DFT results

molybdenum dioxydibromide (MoO2Br2) (Cc), atomically thin sheet, 2 ML | HSE06@PBE (remark: doubtful: the step to a band edge, which was taken from another method's bands, may not hold here) | theoretical VBM–CBM gap: 2.3 eV
B19 WIr, (100) face, 4.4 Å thin film | WC | theoretical VBM–CBM gap: 0.0 eV
ordered GaTe0.5Se0.5 (R3m) | r2SCAN+D3(BJ) | theoretical VBM–CBM gap: 0.9 eV; vs expt.: GaTe0.5Se0.5 (alloy, monoclinic, C2/m): band gap = 1.8 eV (nanostructure, photoluminescence)
bcc elemental tantalum, (110) face, 7.0 Å thin film | DFT (LDA) | theoretical VBM–CBM gap: 0.0 eV; vs expt.: bulk Ta (Im-3m): band gap = 0 eV (a metal, no gap)
zinc-blende Si0.5Ge0.5 (F-43m), (110) face, 7.8 Å slab, dangling bonds saturated with H | HSE06@PBE | theoretical VBM–CBM gap: 1.8 eV; vs expt.: Si0.5Ge0.5 (alloy, amorphous): optical gap = 1.43 eV (film, hydrogenated a-Si,Ge:H, about 50 at.% Ge, magnetron sputtered, Tauc plot)
ordered Na3.5Li0.5B2O5 (P1) | DFT-r2SCAN | theoretical VBM–CBM gap: 4.2 eV
ordered Ba0.5Sr0.5LaCuBO5 (P4) | DFT-r2SCAN | theoretical VBM–CBM gap: 0.0 eV
3R-copper indium oxide | vdW-DF-cx | theoretical VBM–CBM gap: 0.2 eV
HfSnS4 (Imma), (110) surface, 5.1 Å film | HSE06@PBE | theoretical VBM–CBM gap: 2.1 eV
AlGaZnO4 (Cm) | HSE06@PBE | theoretical VBM–CBM gap: 3.8 eV
Ga3NAs2 (I-4m2), (100) face, 5.7 Å thin film | DFT-PBE | theoretical VBM–CBM gap: 0.0 eV
Bi4Te3 (C2/m) | PBE+D3(BJ) | theoretical VBM–CBM gap: 0.0 eV
ordered PbSe0.8Te0.2 (C2/m) | DFT-HSE06 | theoretical VBM–CBM gap: 0.8 eV
Ge3Si (P-4m2), (100) surface, 13.9 Å film, hydrogen-capped | DFT-PBEsol | theoretical VBM–CBM gap: 0.8 eV
Fe4B3 (C2/c), (001) face, 3.7 Å thin film | DFT-r2SCAN | theoretical VBM–CBM gap: 0.0 eV
ordered Si0.5Ge0.5O2 (P-421m), (100) face, 6.5 Å thin film | HSE06@PBE | theoretical VBM–CBM gap: 4.7 eV